Computed values

| compound | symmetry | case | theory | remark | result | experiment |
|---|---|---|---|---|---|---|
| VPtSSe$_{3}$ | P3m1, #156 | - | r2SCAN+D3(BJ) | - | E$_{f}$ -0.66 eV/atom | - |
| BaGa$_{2}$H$_{2}$ | P$\bar{3}$m1, #164 | - | PBE | - | theoretical band-gap energy 0.00 eV | - |
| PdCuSnBi | P3m1, #156 | in the unit cell of AuCuSnBi | LAK | doubtful | Fermi-surface average of v$_{F}$ 9.296 10⁵ m/s | - |
| ZrHf2NbN4 | Cmmm | -1.2% uniaxial strain along [010] | PBEsol | - | a 6.346 Å; lattice constant b 8.859 Å; cell length c 3.172 Å; theoretical density 11.12 g/cm^3; average distance from each atom to its closest neighbor 2.213 Å; smallest first-neighbour distance of hafnium 2.215 Å | - |
| Na$_{4}$PbO$_{3}$ | Cc, #9 | - | PBEsol | - | E$_{f}$ -1.28 eV/atom | - |
| ZrWB4 | P-6m2 | - | PET-OMat-S (machine-learned potential) | - | elastic stiffness constant C$_{44}$ 187.6 GPa | - |
| SnSi$_{3}$CGe$_{3}$ | Cm, #8 | -0.75% uniaxial strain parallel to [010] | GFN1-xTB (tight binding) | - | average volume per atom 20.1 Å^3/atom | - |
| Ca$_{2}$ZrTiO$_{6}$ | P4/mmm, #123 | - | MACE-MPA-0 (machine-learned potential) | without LO-TO splitting | highest Γ-point phonon frequency 811 cm⁻¹ | - |
| TaNbAsP | Pmm2, #25 | under biaxial strain of +0.75% in the (001) plane | PBEsol | doubtful | DOS near E$_{F}$ (about ±0.2 eV) 0.100 states/eV per atom | - |
| Ag$_{2}$CuSb | Pmm2, #25 | - | PBE+SOC | doubtful: it includes the strain energy of another functional's geometry | E$_{f}$ 0.12 eV/atom | - |
| Cd$_{3}$In$_{2}$SnO$_{8}$ | Cm, #8 | - | HSEsol | - | theoretical lowest direct band-gap energy E$_{dir}$ 1.637 eV | - |
| SnWO$_{5}$ | Pmc2$_{1}$, #26 | - | PBEsol | - | harmonic mean of the directional hole effective masses 4.437 m_0 | - |
| Ga3AlO6 | Cm | +2% uniaxial strain along [010], other dimensions held | PBEsol | - | average distance from each atom to its closest neighbor 1.864 Å; smallest first-neighbour distance of gallium 1.839 Å; distance from gallium to the furthest atom in its first coordination sphere 2.097 Å | - |
| HfMoS$_{4}$ | P$\bar{6}$m2, #187 | - | LDA | - | theoretical band-gap energy 0.00 eV | - |
| LaB6 | Pm-3m | - | PBEsol | - | average volume per atom 10.1 Å^3/atom | volume 10.26 Å³/atom (diffraction) |
| HfVMoC$_{2}$ | R3m, #160 | - | PBE | doubtful | DOS near E$_{F}$ (about ±0.2 eV) 0.328 states/eV per atom | - |
| Mn$_{2}$AlP$_{3}$ | P$\bar{6}$m2, #187 | pressure: 9 GPa | PBEsol | - | average volume per atom 12.6 Å^3/atom | - |
| ZrPtS$_{2}$Se$_{2}$ | - | nanosheet, uniaxially strained by +4.5% along a shortest lattice vector, transverse dimensions unchanged | r2SCAN | - | average electron effective mass 0.42 m_0 | - |
| WMo$_{2}$ | P$\bar{3}$m1, #164 | - | LDA | without LO-TO splitting | highest Γ-point phonon frequency 243 cm⁻¹ | - |
| GeSSe | P3m1, #156 | - | PET-MAD-S 1.6+D3(BJ) (machine-learned potential) | - | average volume per atom 21.1 Å^3/atom | - |
| MgFeB3O7 | Cmme | - | r2SCAN | - | magnetic moment per atom 0.00 μ_B/atom | - |
| In$_{3}$AlO$_{6}$ | R3, #146 | (11$\bar{2}$0) biaxial strain, ε$_{∥}$ = +1.5%, ε$_{⊥}$ = 0 | r2SCAN | - | average distance from each atom to its closest neighbor 2.012 Å; smallest first-neighbour distance of indium 2.120 Å; distance from indium to the furthest atom in its first coordination sphere 2.321 Å | - |
| In$_{3}$AlSb$_{2}$Bi$_{2}$ | Cm, #8 | - | PET-OMat-S (machine-learned potential) | - | frequency of the lowest Γ-point optical mode (negative values denote imaginary frequencies) 19.25 cm⁻¹ | - |
| InGaAs$_{2}$ | P3m1, #156 | under biaxial strain of -3% in the (10$\bar{1}$0) plane | PET-OMat-S (machine-learned potential) | - | average volume per atom 25.7 Å^3/atom | - |
| ZrGeSi$_{2}$O$_{8}$ | Imm2, #44 | - | r2SCAN | - | harmonic mean of the directional hole effective masses 1.610 m_0 | - |
| Cu$_{2}$FeSiTe$_{4}$ | Fmm2, #42 | under biaxial strain of +0.8% in the (001) plane | PBEsol | - | average volume per atom 25.5 Å^3/atom | - |
| NbW | Cmmm | - | PBE | - | frequency of the lowest Γ-point optical mode (negative values denote imaginary frequencies) 162.0 cm⁻¹ | - |
| HfZrO$_{4}$ | Pc, #7 | - | PBE | - | average volume per atom 11.5 Å^3/atom | - |
| MnNi2O4 | Fd-3m | - | PBE | not the ground state; doubtful: the cells may be in different spin or electronic states, so their differences needn't come from the stated change | E$_{f}$ -0.97 eV/atom | - |
| InGa$_{5}$P$_{3}$Sb$_{3}$ | Cm, #8 | in the unit cell of InGa$_{5}$As$_{3}$Sb$_{3}$ | PBEsol | - | average distance from each atom to its closest neighbor 2.494 Å; average distance from the P site to its 4 nearest neighbors 2.485 Å | - |
| Sc5C3N | P63mc | at 6 GPa | PBEsol | - | volume change -4.350 % | - |
| Ti2V2Si3Ge | Pm | +2.4% uniaxial strain along [100] | r2SCAN | - | DOS near E$_{F}$ (about ±0.2 eV) 0.632 states/eV per atom; E(ε) − E(0) 6.432 meV atom⁻¹; applied uniaxial stress (σ > 0 for tension) 5.987 GPa | - |